LDA predicts that demicheleite-(I) (BiSI) (space group No. 62) has a volume of 28 Å³ per atom. Experiment gives BiSI (Pnma) a volume of 29.62 Å³/atom (diffraction).